First-principles data

Compound, Symmetry, System, Theory, Remark, Highest phonon wavenumber at q = 0 (without LO–TO splitting) [cm⁻¹], lab value
YZrInAl, "P4mm, No. 99", -, DFT-HSE06, without LO-TO splitting, 234, -
Hf2CrIn, "P4/mmm, No. 123", "ε_[100] = +1.6%, uniaxial", PET-OMat-S (machine-learned potential), without LO-TO splitting, 195, -
ordered Mo0.25W0.75Te2, "P-6m2, No. 187", -, DFT (LDA), without LO-TO splitting, 283, -
CaWO4, "I41/amd, No. 141", -, DFT-r2SCAN, without LO-TO splitting, 976, CaWO4 (I41/a): highest zone-centre phonon 910 cm⁻¹ (spontaneous Raman)
AgI3, "R-3m, No. 166", -, DFT-HSE06, without LO-TO splitting, 135, -
GaAl3As4, P3m1, -, DFT-r2SCAN, without LO-TO splitting, 383, -
RbBrF2, "P63/mmc, No. 194", -1% isotropic strain within the (0001) plane, AM05, without LO-TO splitting, 508, -
LiCu3, "Pm-3m, No. 221", -, DFT-HSE06, without LO-TO splitting, 394, -
CsCd4P3, P4/mmm, -, DFT-PBEsol, without LO-TO splitting, 263, -
MoPAs, "C2/m, No. 12", -, DFT-r2SCAN, without LO-TO splitting, 412, -
ordered AgGaS0.5Te1.5, "C2, No. 5", at 1.5 gigapascals, DFT-HSE06, without LO-TO splitting, 332, -
wurtzite-derived β-CuGaO2, -, -, DFT-r2SCAN, without LO-TO splitting, 714, "CuGaO2 (rhombohedral delafossite, R-3m): highest zone-centre phonon 729 cm⁻¹ (Raman spectroscopy)"
Sr2Nb2S7, "Cmc21, No. 36", -, MACE-MPA-0 (machine-learned potential), doubtful: it relaxed to a cell whose proportions differ from the given one's by over 8%; without LO-TO splitting, 459, -
Fe2AlSi, "P4/mmm, No. 123", -1.2% isotropic strain within the (100) plane, DFT-PBEsol, without LO-TO splitting, 405, -
Pd2Cd3, P-3m1, -, SG4, without LO-TO splitting, 189, -
wurtzite MgSe, -, "(10-10)-plane biaxial strain: -4.5%, cell clamped out of plane", DFT-HSE06, without LO-TO splitting, 325, -
NaVI3, "P63/mmc, No. 194", -, B3LYP, not the ground state; without LO-TO splitting, 216, -
CaSnO3, "C2/m, No. 12", -, r2SCAN+rVV10, without LO-TO splitting, 714, -
Sc2Te2O6ClF, "Pm, No. 6", -, SevenNet-l3i5+D3(BJ) (machine-learned potential), without LO-TO splitting, 821, -
TaNiSi, P-62m, -, MACE-MPA-0 (machine-learned potential), without LO-TO splitting, 364, -
W3VCN, "Imm2, No. 44", -1.5% isotropic strain within the (010) plane, DFT-r2SCAN, without LO-TO splitting, 778, -
Rb2CdF2Br2, "I4/mmm, No. 139", -, DFT-r2SCAN, without LO-TO splitting, 266, -
In4Co4BiSb3, "P-43m, No. 215", -, DFT-r2SCAN, without LO-TO splitting, 195, -
SrScAu2Ga2, P-3m1, -, DFT-r2SCAN, without LO-TO splitting, 219, -
Y2Se3, C2/m, -, DFT-PBEsol, without LO-TO splitting, 222, -
TiCu2Al3, "P4/mmm, No. 123", -, PET-OMat-S (machine-learned potential), without LO-TO splitting, 309, -
LaYMo2N6, Amm2, -, DFT-PBEsol, without LO-TO splitting, 926, -
ilmenite NiTiO3, R-3, -0.5% uniaxial strain along [0001], DFT-HSE06, not the ground state; without LO-TO splitting, 724, "unstrained NiTiO3 (R-3): highest zone-centre phonon 705 cm⁻¹ (powder, Raman spectroscopy)"
double perovskite Ba2ScNbO6, "Fm-3m, No. 225", -, DFT-r2SCAN, without LO-TO splitting, 794, -
MgCuZnCdSe4, I-4, at 4 GPa, DFT-PBEsol, without LO-TO splitting, 308, -
GaAlS2Se, Cm, -, rVV10, without LO-TO splitting, 472, -
Ti4O, "Pm-3m, No. 221", -, DFT-PBEsol, without LO-TO splitting, 585, -